[HSE] CaMgGe (space group P4/nmm, #129): ΔE_f = -0.59 eV/atom
[GGA-PBEsol] AuGaTe2 (space group I-42d, #122): ΔE_f = -0.18 eV/atom
[r²SCAN] Ti3Al (space group P63/mmc, #194): ΔE_f = -0.31 eV/atom; vs measured: formation enthalpy -96 kJ/mol
[r²SCAN+D3(BJ)] Ca3SrTaNbO9 (space group P3m1, #156): ΔE_f = -3.11 eV/atom
[PET-MAD-S 1.6 (machine-learned potential)] Ti3Ru (space group Cmcm, #63): ΔE_f = -0.42 eV/atom
[SCAN] Zr2AlO (space group P63/mmc, #194) (remark: doubtful: it includes the strain energy of another functional's geometry): ΔE_f = -1.59 eV/atom
[GGA-PBEsol] VN (space group P-62m, #189): ΔE_f = -1.19 eV/atom; vs measured: VN (Fm-3m): formation enthalpy -1.125 eV/atom (298.15 K)
[HSE] Hg4SnSe5 (space group I4/mmm, #139): ΔE_f = -0.18 eV/atom
[DFT-LDA] Sr2Hf3S8 (space group C2/m, #12) (remark: doubtful: it includes the strain energy of another functional's geometry): ΔE_f = -1.88 eV/atom
[RPA@r²SCAN] LiZn2AlO4 (space group I-42m): ΔE_f = -2.36 eV/atom
[PBEsol+D3(BJ)] Ag2POF5 (space group Imm2, #44) (remark: doubtful: it includes the strain energy of another functional's geometry): ΔE_f = -1.66 eV/atom
[RPA@r²SCAN] RbCl2F (space group P4/mmm, #123): ΔE_f = -1.49 eV/atom
[r²SCAN] InAlB2P4 (space group Pmm2, #25): ΔE_f = -0.17 eV/atom
[SevenNet-l3i5 (machine-learned potential)] ScHfTi2C4 (space group P2/m): ΔE_f = -0.77 eV/atom
[TPSS] Y3Sc2GaN6 (space group Cmmm) (remark: doubtful: it includes the strain energy of another functional's geometry): ΔE_f = -1.46 eV/atom
[GGA-PBEsol] BaCd2AgGe (space group I4mm, #107): ΔE_f = -0.35 eV/atom
[GGA-PBEsol] PdCuPO (space group P4/nmm): ΔE_f = -0.33 eV/atom
[LAK] Si5GeSn4 (space group R3m, #160): ΔE_f = 0.15 eV/atom
[rev-vdW-DF2] W4Ru (space group I4/mmm, #139): ΔE_f = 0.17 eV/atom
[HSE] Ca2AgAu4Sb3 (space group P-4m2, #115): ΔE_f = -0.48 eV/atom
[PET-MAD-S 1.6 (machine-learned potential)] NaAgCdGeSe4 (space group I-4): ΔE_f = -0.62 eV/atom
[GGA-PBEsol] Sn5Pb4Si (space group R3m, #160): ΔE_f = 0.20 eV/atom
[r²SCAN] NbAuIn2 (space group P4/mmm): ΔE_f = -0.14 eV/atom
[PET-MAD-S 1.6 (machine-learned potential)] PdAu (space group R-3m): ΔE_f = -0.05 eV/atom
[TM] Pd4Al3 (space group Immm, #71): ΔE_f = -0.69 eV/atom
[GGA-PBEsol] Ti2AlSiGe (space group Imm2): ΔE_f = -0.55 eV/atom
[SevenNet-0 (machine-learned potential)] MgCdS2 (space group P4/mmm, #123): ΔE_f = -0.94 eV/atom
[SevenNet-l3i5 (machine-learned potential)] K2CdSnS4 (space group C2, #5): ΔE_f = -0.87 eV/atom
[PET-MAD-S 1.6 (machine-learned potential)] PbHg3Te4 (space group P-43m, #215): ΔE_f = -0.21 eV/atom
[PET-MAD-S 1.6+D3(BJ) (machine-learned potential)] Bi2As3P3S12 (space group Pm, #6): ΔE_f = -0.22 eV/atom
[PET-OMat-S (machine-learned potential)] BaAu2ZnGa (space group I-4m2): ΔE_f = -0.54 eV/atom
[HSE] AuAgIn3Sn (space group Pmm2): ΔE_f = -0.12 eV/atom